How well do first-principles methods describe LiYS2 (R-3m)?

### Lattice constant c
| source | value | notes |
|---|---|---|
| PBE | 18.52 Å | calculated |
| PBEsol | 18.21 Å | calculated |
| r2SCAN | 18.48 Å | calculated |
| lab | 18.56 Å | - |

### Lattice constant a
| source | value | notes |
|---|---|---|
| r2SCAN | 3.904 Å | calculated |
| PBEsol | 3.862 Å | calculated |
| PBE | 3.908 Å | calculated |
| lab | 3.898 Å | - |